{"formula": "CuSb4AlTe8", "sg": "C2/m", "case": "sheet, 1 layer", "xc": "rev-vdW-DF2", "computed minimum direct band gap [eV]": 0.474}
{"formula": "InAlSbBi(11-20) slab", "sg": "R3m, No. 160", "case": "d_slab = 4.6 Å", "xc": "PBE", "computed minimum direct band gap [eV]": 1.237}
{"formula": "indium mononitride (InN)", "sg": "F-43m, No. 216", "case": "(110)-oriented surface, d_slab = 14.1 Å", "xc": "r2SCAN", "computed minimum direct band gap [eV]": 0.439, "observed": "bulk InN (zincblende, F-43m): band gap = 0.61 eV (direct)"}
{"formula": "yttrium monoaluminate (YAlO3)", "sg": "R-3c, No. 167", "case": "(11-20)-oriented surface, d_slab = 10.6 Å", "xc": "PBE", "computed minimum direct band gap [eV]": 4.005}
{"formula": "ordered Ga0.75Al0.25N(11-20) slab", "sg": "P3m1, No. 156", "case": "d_slab = 4.7 Å", "xc": "PBE0@PBE", "computed minimum direct band gap [eV]": 3.428, "observed": "Ga0.75Al0.25N (alloy, P63mc): band gap = 3.95 eV (film, 106 nm, 300 K, spectroscopic ellipsometry)"}
{"formula": "KO3Cl", "case": "(010) slab, thickness ≈ 8 Å, S substituted for the outermost O", "xc": "LDA", "computed minimum direct band gap [eV]": 3.314}
{"formula": "Al4GeO8(001) slab", "sg": "C2/m, No. 12", "case": "d_slab = 22.7 Å", "xc": "r2SCAN", "computed minimum direct band gap [eV]": 2.824}
{"formula": "ordered Sb2Se1.5Te1.5", "sg": "C2/m, No. 12", "case": "2D sheet, number of layers: 1", "xc": "r2SCAN+D3(BJ)", "computed minimum direct band gap [eV]": 1.055}
{"formula": "1T-PtSe2", "sg": "P-3m1", "case": "sheet, 1 layer", "xc": "LDA (VWN)", "computed minimum direct band gap [eV]": 1.406}
{"formula": "Hg3SeTe2(100) slab", "sg": "I-4m2, No. 119", "case": "d_slab = 9.0 Å", "xc": "PBEsol", "computed minimum direct band gap [eV]": 0.464}
{"formula": "silicon(IV) oxide (SiO2)", "case": "(001) slab, thickness ≈ 9 Å, Se substituted for the outermost O", "xc": "PBEsol", "computed minimum direct band gap [eV]": 2.360}
{"formula": "ordered AlP0.6As0.4(100) slab", "sg": "Imm2, No. 44", "case": "d_slab = 3.9 Å", "xc": "PBEsol", "computed minimum direct band gap [eV]": 2.114}
{"formula": "elemental silicon-I(001) slab", "case": "hydrogen-terminated film, 9.6 Å thick", "xc": "HSE06@PBE", "computed minimum direct band gap [eV]": 1.991, "observed": "bulk Si (Fd-3m): smallest direct gap = 3.5 eV (single crystal, approximate)"}
{"formula": "monoclinic gallium monotelluride", "sg": "C2/m, No. 12", "xc": "HSE06@PBE", "computed minimum direct band gap [eV]": 1.596, "observed": "band gap = 1.66 eV (layered, 300 K)"}
{"formula": "WCr2Si6", "sg": "C222", "xc": "LDA", "remark": "doubtful: the gap is so narrow that the bands may be crossed or inverted", "computed minimum direct band gap [eV]": 0.390}
{"formula": "indium monoarsenide (InAs)", "case": "(110) slab, thickness t ≈ 9 Å", "xc": "HSE06@PBE", "computed minimum direct band gap [eV]": 1.271}